Calculated properties

With r2SCAN0, we obtain for C-type Y$_{2}$O$_{3}$ a volume per atom of 14.8 Å3/atom. Experimentally, Y2O3 (Ia-3) has a volume of 14.87 Å³/atom (diffraction).

With r2SCAN, we obtain for Zr$_{5}$W$_{3}$Re$_{4}$Si$_{6}$ (No. 38) a volume per atom of 15.9 Å3/atom.

Calculations on NaHfOBr$_{3}$ (No. 65) with r2SCAN yield a volume per atom of 27.1 Å3/atom.

With HSE06, we obtain for Ho$_{8}$Ga$_{15}$Sb (No. 187) a volume per atom of 20.9 Å3/atom.

Calculations on CsRbIn$_{2}$S$_{4}$ (No. 15) with r2SCAN yield a volume per atom of 31.4 Å3/atom.

Calculations on Bi2GeI2 (R-3m) with HSE06+D3 yield a volume per atom of 34.4 Å3/atom.

With r2SCAN, we obtain for LiLa$_{2}$YTa$_{2}$O$_{8}$F$_{4}$ (No. 15) a volume per atom of 13.2 Å3/atom.

With r2SCAN, we obtain for KIr$_{4}$GaAl$_{2}$Ge (No. 129) a volume per atom of 17.4 Å3/atom.

Calculations on CsYTi$_{2}$O$_{6}$ (No. 123) with r2SCAN+rVV10 yield a volume per atom of 15.2 Å3/atom.

With r2SCAN, we obtain for NiPtSi$_{2}$ (No. 31) a volume per atom of 13.6 Å3/atom.

Calculations on NbSn$_{3}$ (No. 136) with PBEsol yield a volume per atom of 25.0 Å3/atom.

Calculations on MnPaU$_{3}$N$_{8}$ (No. 107) with r2SCAN yield a volume per atom of 12.3 Å3/atom.

With r2SCAN+rVV10, we obtain for Cu$_{2}$ZnGeTeS$_{3}$ (No. 8) a volume per atom of 20.2 Å3/atom.

With r2SCAN, we obtain for Ag3Cd2ScSn12Te18 (P2/m) a volume per atom of 30.2 Å3/atom.

Calculations on SnSiSeS (No. 11) with r2SCAN+rVV10 yield a volume per atom of 23.7 Å3/atom.

With r2SCAN, we obtain for Pt4Cu4Al (I4/mmm) a volume per atom of 13.6 Å3/atom.